Simulation summary

As3 Ga4 In2 Sb3 (#156)
functional: HSE12
theoretical band gap: 0.38 eV

Be1 Mg4 Se5 (#82)
functional: DD-r2SCANH
theoretical band gap: 4.64 eV

B2 La2 O4 S1 Se1 (#8)
functional: HSE06
theoretical band gap: 3.71 eV

Al3P2As (I-4m2), at 3 GPa
functional: PBEsol
theoretical band gap: 1.29 eV

Cd2 Se3 Zn1 (#44)
functional: CAM-B3LYP
theoretical band gap: 4.11 eV
lab value: Cd2 Se3 Zn1 (alloy, P63mc): band gap 1.99 eV (295 K, photoluminescence)

scheelite scandium orthovanadate, +1% (110) biaxial strain
functional: HSE06
theoretical band gap: 3.88 eV
lab value: unstrained ScVO4 (I41/amd): optical gap 3.49 eV (77 K, lowest band of the luminescence excitation spectrum)

La1 Y1 (#187)
functional: HSE06
theoretical band gap: 0.00 eV
lab value: La1 Y1 (phase not stated): band gap 0 eV (a metal, no gap)

double perovskite LiLa2NbO6, +4.5% [001]/[010] shear strain
functional: r2SCANh
theoretical band gap: 4.86 eV

ordered Ta0.5Nb0.5P (#25), +0.75% (010) biaxial strain
functional: optPBE-vdW
theoretical band gap: 0.00 eV

Pb3 Se4 Sr1 (#65)
functional: r2SCAN
theoretical band gap: 1.03 eV

silver lanthanum double tungstate (#82)
functional: HSE06
theoretical band gap: 4.87 eV

As2 B3 In1 Sb2 (#115), fixed InB3P2Sb2 cell
functional: PBEsol
theoretical band gap: 0.00 eV

Br1 Cl5 Cs2 Ge1 (#107), ε = +1.6% along [110], all other strain components zero
functional: vdW-DF2
theoretical band gap: 0.94 eV

HfTiSnO6 (P312), at 4.5 GPa
functional: LDA
theoretical band gap: 2.04 eV

BaSr5S2Se4 (C2/m)
functional: r2SCAN
theoretical band gap: 2.60 eV

Hf1 Si1 Ti1 (#129), ε = +2.4% along [110], all other strain components zero
functional: HISS
theoretical band gap: 0.00 eV